First-principles data

| formula | space group | system | functional | volume [Å³/atom] | experiment |
|---|---|---|---|---|---|
| Ta-V-W compound TaV2W3 | Cmmm | - | PET-OMat-S (machine-learned potential) | 15.6 | - |
| SrAuBi | P63/mmc | -0.5% biaxial strain in the (10-10) plane | PBE | 30.6 | unstrained SrAuBi (P63/mmc): volume = 28.80 Å³/atom (diffraction) |
| In2Al3NP4 | Cm | +1% biaxial strain in the (010) plane | PBEsol | 20.1 | - |
| Rb2CdF2Cl2 | P4/mmm | - | r2SCAN+D3(BJ) | 26.4 | - |
| Fe-Pt-Ni compound FePtNi6 | P4/mmm | - | PET-OMat-S (machine-learned potential) | 11.6 | - |
| aluminum zirconium oxide Al2Zr2O7 | C2/m | at p = 4 GPa | r2SCAN | 12.0 | - |
| Ga2AlPAs2 | Cm | under biaxial strain of -2% in the (001) plane | PET-OMAD-S (machine-learned potential) | 21.4 | - |
| mercury zinc tin sulfide HgZnSnS4 | I-4 | -3% uniaxial strain parallel to [110] | PET-OMat-S (machine-learned potential) | 25.1 | - |
| TaNbN2 | P3m1 | - | PBEsol | 12.8 | - |
| cubic BAs | - | - | PBEsol | 13.7 | volume = 13.63 Å³/atom (diffraction) |
| magnesium zinc silicide Mg2ZnSi2 | P2/c | - | r2SCAN | 19.0 | - |
| Fe-Co-Ni compound FeCoNi2 | Pmmm | under biaxial strain of -3% in the (001) plane | EAM (force field) | 10.7 | - |
| 2H-AgGaO2 | - | - | r2SCAN | 12.0 | AgGaO2 (Pna21): volume = 13.59 Å³/atom (293 K, diffraction) |
| niobium selenide Nb2Se3 | P21/m | - | PET-MAD-S 1.6 (machine-learned potential) | 20.9 | volume = 20.02 Å³/atom (diffraction) |
| scandium yttrium nitride Sc5YN6 | P4/mmm | - | r2SCAN | 12.1 | - |
| tantalum molybdenum platinum silicide TaMoPt4Si6 | Pm | +0.8% uniaxial strain parallel to [001] | MACE-MPA-0 (machine-learned potential) | 15.1 | - |